{"formula": "Zn₂STe", "sg": "P4̄m2", "case": "biaxially strained by +1.5% in the (001) plane", "xc": "PBEsol on HSE06 bands + SOC", "directionally averaged electron mobility at 300 K [cm2/V·s]": 518.9, "mean electron mobility in the plane of strain at 300 K [cm2/V·s]": 497.0, "out-of-plane electron mobility at 300 K under in-plane strain [cm2/V·s]": 562.7, "one-third of the trace of the hole mobility tensor at 300 K [cm2/V·s]": 155.9, "hole mobility at 300 K averaged over directions in the strained plane [cm2/V·s]": 189.1, "component of the hole mobility tensor normal to the strained plane at 300 K [cm2/V·s]": 89.70}
{"formula": "w-InN", "case": "biaxially strained by +3% in the (0001) plane", "lab value": "InN (wurtzite, P63mc): electron mobility = 3200 cm²/(V s) (298 K, low doping); unstrained InN (wurtzite, P63mc): hole mobility = 30 cm²/(V s) (300 K)", "xc": "PBEsol on HSE06 bands + SOC", "directionally averaged electron mobility at 300 K [cm2/V·s]": 5203, "mean electron mobility in the plane of strain at 300 K [cm2/V·s]": 5727, "out-of-plane electron mobility at 300 K under in-plane strain [cm2/V·s]": 4155, "one-third of the trace of the hole mobility tensor at 300 K [cm2/V·s]": 83.46, "hole mobility at 300 K averaged over directions in the strained plane [cm2/V·s]": 48.98, "component of the hole mobility tensor normal to the strained plane at 300 K [cm2/V·s]": 152.4}
{"formula": "cubic BN", "lab value": "electron mobility = 200 cm²/(V s) (zincblende, n-type, highest achieved, donor density 6e16 cm-3), hole mobility = 500 cm²/(V s) (cubic, 5e+18 carriers per cm³, Hall mobility, p-type)", "xc": "PBEsol on HSE06 bands + SOC", "directionally averaged electron mobility at 300 K [cm2/V·s]": 1147, "one-third of the trace of the hole mobility tensor at 300 K [cm2/V·s]": 345.6}
{"formula": "magnesium zinc oxide MgZnO₂", "sg": "R3̄m", "case": "biaxially strained by +1.5% in the (0001) plane", "xc": "PBEsol on HSE06 bands + SOC", "directionally averaged electron mobility at 300 K [cm2/V·s]": 229.1, "mean electron mobility in the plane of strain at 300 K [cm2/V·s]": 220.8, "out-of-plane electron mobility at 300 K under in-plane strain [cm2/V·s]": 245.9}
{"formula": "InAl₂BN₄", "sg": "P4̄2m", "case": "+2% [001] uniaxial strain", "xc": "PBEsol on HSE06 bands + SOC", "directionally averaged electron mobility at 300 K [cm2/V·s]": 821.7, "electron mobility μ_e in the loading direction at T = 300 K [cm2/V·s]": 648.9, "average μ_e perpendicular to the stress direction at T = 300 K [cm2/V·s]": 908.1, "one-third of the trace of the hole mobility tensor at 300 K [cm2/V·s]": 162.3, "μ_p (∥ stress, 300 K) [cm2/V·s]": 298.4, "average hole mobility perpendicular to the stress at 300 K [cm2/V·s]": 94.28}
{"formula": "zinc-blende InP", "sg": "F4̄3m", "case": "+2.4% [110] uniaxial strain", "lab value": "unstrained InP (F-43m): hole mobility = 150 cm²/(V s) (low-field); unstrained InP (cubic, F-43m): electron mobility = 4600 cm²/(V s) (300 K)", "xc": "PBEsol on HSE06 bands + SOC", "directionally averaged electron mobility at 300 K [cm2/V·s]": 3826, "electron mobility μ_e in the loading direction at T = 300 K [cm2/V·s]": 3888, "average μ_e perpendicular to the stress direction at T = 300 K [cm2/V·s]": 3796, "one-third of the trace of the hole mobility tensor at 300 K [cm2/V·s]": 229.6, "μ_p (∥ stress, 300 K) [cm2/V·s]": 159.6, "average hole mobility perpendicular to the stress at 300 K [cm2/V·s]": 264.6}
{"formula": "zinc-blende ZnTe", "case": "biaxially strained by -0.5% in the (001) plane", "lab value": "unstrained ZnTe (F-43m): electron mobility = 340 cm²/(V s) (298 K), hole mobility = 100 cm²/(V s) (298 K)", "xc": "PBEsol on HSE06 bands + SOC", "directionally averaged electron mobility at 300 K [cm2/V·s]": 1432, "mean electron mobility in the plane of strain at 300 K [cm2/V·s]": 1430, "out-of-plane electron mobility at 300 K under in-plane strain [cm2/V·s]": 1436, "one-third of the trace of the hole mobility tensor at 300 K [cm2/V·s]": 176.5, "hole mobility at 300 K averaged over directions in the strained plane [cm2/V·s]": 181.8, "component of the hole mobility tensor normal to the strained plane at 300 K [cm2/V·s]": 165.8}
{"formula": "GaBP2", "sg": "P3m1", "case": "+3% biaxial strain in the (0001) plane", "xc": "PBEsol on HSE06 bands + SOC", "directionally averaged electron mobility at 300 K [cm2/V·s]": 117.8, "mean electron mobility in the plane of strain at 300 K [cm2/V·s]": 144.6, "out-of-plane electron mobility at 300 K under in-plane strain [cm2/V·s]": 64.31, "one-third of the trace of the hole mobility tensor at 300 K [cm2/V·s]": 456.2, "hole mobility at 300 K averaged over directions in the strained plane [cm2/V·s]": 510.2, "component of the hole mobility tensor normal to the strained plane at 300 K [cm2/V·s]": 348.1}